β-strontium orthosilicate, temperature: 300; HSE06; κph at room temperature along the most thermally conductive direction, from the BTE at the HSE06 level: 2.04 W m⁻¹ K⁻¹; Tr(κL)/3 of the isotope-pure crystal at room temperature from the phonon Boltzmann equation with HSE06: 1.66 W m⁻¹ K⁻¹; fractional four-phonon scattering rate Γ4/Γ_tot of heat-carrying phonons at room temperature from the HSE06 Boltzmann transport equation (BTE): 11.9 %; κ-weighted median phonon MFP (HSE06, BTE, 300 K): 12.6 nm; κL along a at room temperature (HSE06, BTE): 1.52 W m⁻¹ K⁻¹; bb component of the lattice thermal conductivity tensor at room temperature (BTE with HSE06 force constants): 2.04 W m⁻¹ K⁻¹
Rb2Mn3Te4 (rubidium manganese telluride) (#72); HSE06; κ-weighted median phonon MFP (HSE06, BTE, 300 K): 7.8 nm; fractional four-phonon scattering rate Γ4/Γ_tot of heat-carrying phonons at room temperature from the HSE06 Boltzmann transport equation (BTE): 22.3 %
Hg2ZnSe3 (mercury zinc selenide) (#44); r²SCAN+rVV10; density: 7.32 g/cc; energy above the lowest-energy combination of other phases: 25 meV per atom; cohesive energy: 2.30 eV atom⁻¹
InGeSe (R-3m); optB86b-vdW; E_f: -0.32 eV atom⁻¹
Cd4MnTe5 (I-4); r2SCAN; largest atomic magnetic moment: 4.40 μ_B; saturation magnetization: 0.00 T; E(lowest non-FM order) − E(FM): -5 meV per magnetic atom
β-pyrochlore RbOs2O6; r2SCAN; density: 7.22 g/cc; energy above the lowest-energy combination of other phases: -27 meV per atom; cohesive energy: 5.12 eV atom⁻¹; electronic density of states at the Fermi level N(EF): 0.25 per eV per atom
Ag2BeGeS4 (I-4); the Wannier-Mott model (on r²SCAN's masses and permittivity) (remark: by the Wannier-Mott model); theoretical binding energy of the exciton associated with the optical gap: 0.06 eV
Al2(CN2)3 (#167); Boltzmann equation in r²SCAN; Wigner coherence term as a fraction of the total lattice thermal conductivity at room temperature (r2SCAN, Boltzmann transport): 4.76 %; max-to-min anisotropy ratio of the phonon thermal conductivity at room temperature from r²SCAN BTE calculations: 1.50; minimum over directions of the lattice thermal conductivity κl at room temperature from r2SCAN Boltzmann transport: 12.59 W m⁻¹ K⁻¹; ⟨Γ/ω⟩ (phonon BTE, r2SCAN, 300 K): 1.11 %; κl,avg at room temperature (r²SCAN): 14.7 W m⁻¹ K⁻¹
TiSn2O6 (titanium tin oxide) (#136); r2SCAN; max. principal κL (300 K, BTE, r2SCAN): 21.09 W m⁻¹ K⁻¹
ordered CuAlTe0.5S1.5 (#5); strained cells' stresses (r²SCAN); longitudinal elastic modulus (AMSET input): 123 GPa
Li3Zn2Sn4 (P63/mmc); Meep, on r²SCAN; polarization extinction ratio (PER) of the wire grid at 193 nm: 5.6 dB; wire-grid transmission for the passed polarisation at 193 nm: 27 %
YMoN3 (yttrium molybdenum nitride) (#15); r2SCAN; shear modulus μ: 43 GPa; Young's modulus: 105 GPa
cubic Sc2O3 (Ia-3); r²SCAN0; theoretical direct band gap: 6.88 eV; density: 3.89 g/cc [lab value: band gap = 6.0 eV (approximate), density = 3.864 g/cm³ (body-centred cubic)]
LaYZnAl3 intermetallic (#160); r2SCAN; bulk elastic modulus: 73 GPa
SiAsS (#2); TASK; theoretical TASK band gap indirectness (E_dir − Eg): 0.71 eV
In5Bi3 intermetallic (#140); r²SCAN+rVV10; E_f: 0.02 eV atom⁻¹
Ga2GeS (#122); r2SCAN; E_f: -0.38 eV atom⁻¹
chalcopyrite MgSiAs2 (I-42d); r2SCAN; cell volume per atom: 23.4 Å^3/atom
CdIn4Sb4S (#82); r²SCAN+rVV10; cell volume per atom: 32.7 Å^3/atom
tin(IV) selenide (#122); HSE06+D3; theoretical direct band gap: 1.96 eV; theoretical band gap in the presence of spin-orbit coupling: 1.85 eV; density: 5.31 g/cc; energy above the lowest-energy combination of other phases: 81 meV per atom [lab value: SnSe2 (P-3m1): smallest direct gap = 1.62 eV (optical measurement); SnSe2 (trigonal, P-3m1): band gap = 0.97 eV (indirect), density = 6.01 g/cm³]
Heusler Co2TiAl (Fm-3m), double counting: fixed, kelvin: 600, wavelength: 365; r²SCAN+DMFT at 600 K with a fixed double counting; Eg from paramagnetic DMFT optics: 0.0 eV; R(365 nm) from DMFT: 63 %; optical absorption coefficient α at λ = 365 nm (DMFT): 128.3 per μm; optical spectral weight ratio SW_DMFT/SW_band (0.5 eV cutoff): 80 %; fraction of incident solar energy absorbed by the flat metal surface in DMFT: 46 %; T_vis of a 10 nm metal film from DMFT: 19 %
InPbBi (Pnma); r²SCAN+rVV10; cell volume per atom: 30.4 Å^3/atom
AlB2-type hafnium diboride; r²SCAN+rVV10; bulk elastic modulus: 260 GPa [lab value: bulk modulus = 282 GPa (powder, radial X-ray diffraction under pressure)]
CuSbAs2 (Pmn21); r2SCAN; cell volume per atom: 24.1 Å^3/atom